First-principles data

optB86b-vdW predicts that TaCoGe (P63mc) has a volume of 14.5 Å³ per atom.
SevenNet-l3i5 (machine-learned potential) predicts that trigonal calcium ruthenium oxide CaRu₂O₆ (P3̄1m) has a volume of 13.0 Å³ per atom.
SevenNet-0+D3(BJ) (machine-learned potential) predicts that orthorhombic Mg₃HgTe₂Se₂ (Amm2) has a volume of 29.8 Å³ per atom.
r2SCAN predicts that rhombohedral YRbSeTe (R3m) has a volume of 34.0 Å³ per atom.
HSE06 predicts that antiperovskite K₃OI has a volume of 30.2 Å³ per atom. Experiment gives it a volume of 29.49 Å³/atom (diffraction).
PBEsol gives orthorhombic Li₄K₂PSb (Pmm2) a volume of 24.0 Å³ per atom.
PET-OMat-S (machine-learned potential) gives monoclinic gallium aluminum nitride GaAl₃N₄ (C2/m) (at 8 GPa) a volume of 8.5 Å³ per atom.
r2SCAN gives bcc elemental tantalum (+2.4% uniaxial strain along [111]) a volume of 18.2 Å³ per atom. Experiment gives unstrained Ta (Im-3m) a volume of 18.01 Å³/atom (diffraction).
r2SCAN predicts that orthorhombic B₃AlN₃As (Amm2) (at 1.5 GPa) has a volume of 9.0 Å³ per atom.
r2SCAN+rVV10 predicts that cubic Sc-Co-Zn compound ScCo₄Zn (F4̄3m) (+4.5% uniaxial strain along [111]) has a volume of 13.0 Å³ per atom.
r2SCAN+SOC gives hexagonal titanium palladium germanide TiPdGe (P6̄2m) a volume of 15.5 Å³ per atom. In the lab, it shows a volume of 15.52 Å³/atom (293 K, diffraction).
PBEsol predicts that cubic boron monoarsenide has a volume of 13.5 Å³ per atom. In experiments on BAs (F-43m), the volume is 13.63 Å³/atom (diffraction).
r2SCAN gives InNi2Sn (P4/mmm) a volume of 15.3 Å³ per atom.
HSE06 gives tetragonal Gd-Sn-Al compound GdSnAl₃ (I4mm) a volume of 21.9 Å³ per atom.
r2SCAN+D3(BJ)-ATM predicts that trigonal magnesium mercury zinc telluride MgHg₂Zn₃Te₆ (P3m1) has a volume of 31.2 Å³ per atom.
r2SCAN gives monoclinic magnesium pyrovanadate (C2/m) a volume of 12.0 Å³ per atom. Experiment gives Mg2V2O7 (P-1) a volume of 12.13 Å³/atom (diffraction).
MACE-MPA-0 (machine-learned potential) gives orthorhombic Rh-Pt-Cu-Al compound Rh₂PtCuAl₄ (C222) a volume of 13.9 Å³ per atom.
PBEsol+D3(BJ) gives Mg2CdN2 (I4/mmm) a volume of 12.4 Å³ per atom.
rVV10 predicts that rhombohedral AlSiS (R3̄m) has a volume of 21.9 Å³ per atom.
PET-OMat-S (machine-learned potential) gives hexagonal V-Cu-Ni compound VCuNi (P6̄m2) a volume of 12.0 Å³ per atom.
PET-OMat-S (machine-learned potential) predicts that full-Heusler AlCo₂Cr (-1% biaxial strain in the (001) plane) has a volume of 11.5 Å³ per atom.
HSE06 predicts that tetragonal Ba-Cu-Sn compound BaCuSn₃ (I4mm) has a volume of 27.1 Å³ per atom.
r2SCAN predicts that orthorhombic Nb-Au-Li compound NbAuLi (Cmme) (at 6 GPa) has a volume of 15.4 Å³ per atom.
r2SCAN+D3(BJ)-ATM+SOC gives monoclinic NbSe₂I₂ (C2/m) a volume of 30.7 Å³ per atom.
HSEsol predicts that tetragonal Ca₂H₂BrI (P4mm) has a volume of 21.2 Å³ per atom.
r2SCAN predicts that CaC2-type barium dioxide (+0.75% uniaxial strain along [001]) has a volume of 16.7 Å³ per atom. Measurements on unstrained BaO2 (I4/mmm) find a volume of 16.52 Å³/atom (diffraction).
PET-OMAD-S (machine-learned potential) predicts that cubic Ca-Zn-In compound CaZn₂In (Fm3̄m) has a volume of 19.7 Å³ per atom.
r2SCAN predicts that tetragonal magnesium cadmium zinc telluride MgCdZn₂Te₄ (P4̄2m) has a volume of 31.5 Å³ per atom.
HSE06 gives cubic Mn-Fe-Sn compound Mn₂FeSn (F4̄3m) a volume of 17.0 Å³ per atom.
EAM (force field) gives tetragonal Ag-Au compound Ag₂Au (I4/mmm) (+1% biaxial strain in the (001) plane) a volume of 16.9 Å³ per atom.
LDA gives rhombohedral indium gallium arsenide In₃Ga₂As₅ (R3m) (+3% biaxial strain in the (0001) plane) a volume of 26.6 Å³ per atom.
PBEsol predicts that ScCo2Si2 (I4/mmm) has a volume of 13.2 Å³ per atom.